Calculations on LiTa5O13 (space group Pc) with HSE06 yield a computed band gap of 4.01 eV.

Calculations on rhombohedral lanthanum aluminate with G0W0@r2SCAN yield a computed QP gap at the G0W0 level of 6.01 eV. As measured, LaAlO3 (R-3c) has a band gap of 5.6 eV (single crystal, optical measurement).

With r2SCAN+rVV10, we obtain for BaSr2GeI2 (space group C2/m) a rigidity modulus of 13 GPa and a Young's modulus of elasticity of 33 GPa.

With r2SCAN, we obtain for Ti3Nb7B20 (space group Pmmm) a heat of formation of -0.88 eV/atom.

With r2SCAN, we obtain for MgSe (magnesium selenide) (space group P63/mmc) a V/N of 24.5 A^3/atom.

With r2SCAN, we obtain for the (010) face of VNiPt (space group Ama2) a work function of 4.89 eV.

With DD-r2SCANH with spin-orbit coupling, we obtain for PbAl2O4 (lead aluminate) (space group Ama2) a difference between the lowest direct and fundamental band gaps (E_dir − E_g) in DD-r2SCANH of 0.09 eV.

With r2SCAN, we obtain for LiCu3MgSi2S7 (space group Cc) a rigidity modulus of 28 GPa and a Young's modulus of elasticity of 75 GPa.

Calculations on the (11-1) surface of GaSbO4 (space group P21/c) with r2SCAN yield an E_vac − E_VBM of 8.11 eV.

Calculations on α-lithium vanadyl phosphate with r2SCAN+U yield a V/N of 10.6 A^3/atom.

With r2SCAN, we obtain for the (0001) surface of Ag4Ru4O13 (space group R-3m) a surface energy per unit area of 0.95 J m-2.

With r2SCAN, we obtain for B in an interstitial position (B_{i}) in Tm8Ni3Pt21 (space group Fm-3m) (remark: 4f moments left out) a binding energy E_b of one inserted B atom of 2.70 eV, a volume occupied by a single inserted B atom of 1.7 Å³ and a net cell magnetic moment change ΔM for one added B atom of -4.49 μ_B.